DFT results

crystal, symmetry, system, observed, functional, remark, result
rhombohedral ordered CoGe0.25Si0.75, "R3, No. 146", +1% [0001] uniaxial strain, -, MACE-MPA-0 (machine-learned potential), without LO-TO splitting, ω_max(Γ) 401 cm-1
NaLiSb2Se4, Pmm2, +2% uniaxial strain along [001], -, r²SCAN, -, volume 25.1 A^3/atom
rhombohedral ordered PbSe0.5Te0.5, "R-3m, No. 166", (0001) plane strained biaxially by -1%, -, r²SCAN, -, wavenumber of the lowest-lying optical phonon at the Brillouin zone centre (negative if imaginary) 23.26 cm-1
α-quartz O2Si, -, -, "highest zone-centre phonon 1157 cm⁻¹ (1.5 K, infrared reflectivity fit)", GGA-PBEsol, without LO-TO splitting, ω_max(Γ) 1140 cm-1
tetragonal LaO6Ti2Y, "P4/mmm, No. 123", -, -, MACE-MPA-0 (machine-learned potential), -, volume 12.1 A^3/atom
monoclinic NbO8RhSr4, "C2/m, No. 12", -, -, r²SCAN, -, enthalpy of formation -2.78 eV/atom
monoclinic F7LiOV2, "Cm, No. 8", -, -, PBE+U, -, "lattice parameter a 9.815 angstrom; b-axis lattice constant 6.044 angstrom; cell length c 6.452 angstrom; ∠(a, c) of the conventional cell 131.0 deg"
beta-MoSi2, P6222, +3% biaxial strain in the (0001) plane, -, r²SCAN, -, strain energy per atom 29.47 meV atom⁻¹; mean in-plane stress σ_∥ (positive = tensile) 11.21 GPa